SrCa3N6 (space group Cm) by r²SCAN => density 3.08 g/cm³, energy above competing phases 53 meV/atom, cohesive energy 4.34 eV/atom, states at Fermi level 0.37 per eV per atom
CoRhPt2Sn4 (space group P2/m) by r²SCAN => energy of formation -0.38 eV/atom
K₇CuF₉ (space group P4/mmm, #123) by r²SCAN => volume 17.3 Å³/atom
Y₃As₂ (space group P4/mbm, #127) by GGA-PBE => net moment 0.00 μB/atom
LaAgO₂ (space group Pnnm, #58) by r²SCANh => volume 16.4 Å³/atom
MgSn₂F₆ (space group Pa3̄, #205) by HSE => calculated least direct gap 5.30 eV
rorisite (CaClF) (space group P4/nmm) by rev-vdW-DF2 => volume 17.0 Å³/atom; vs observed: volume = 17.23 Å³/atom (diffraction)
CuNbS₂ (space group P6₃mc, #186) by r²SCAN => calculated least direct gap 1.25 eV
Hf4CoNi (space group I422) by r²SCAN => net moment 0.18 μB/atom
MgVICl₃ (space group P2/m, #10) by r²SCAN linear response, mean field => mean-field Néel temperature by linear response 561 K
MnAlSi (space group Amm2, #38) by GGA-PBE => density 4.97 g/cm³, energy above competing phases 40 meV/atom, cohesive energy 4.34 eV/atom, states at Fermi level 0.07 per eV per atom
Rb₂HgPdF₆ (space group Fm3̄m, #225) by r²SCAN => volume 17.3 Å³/atom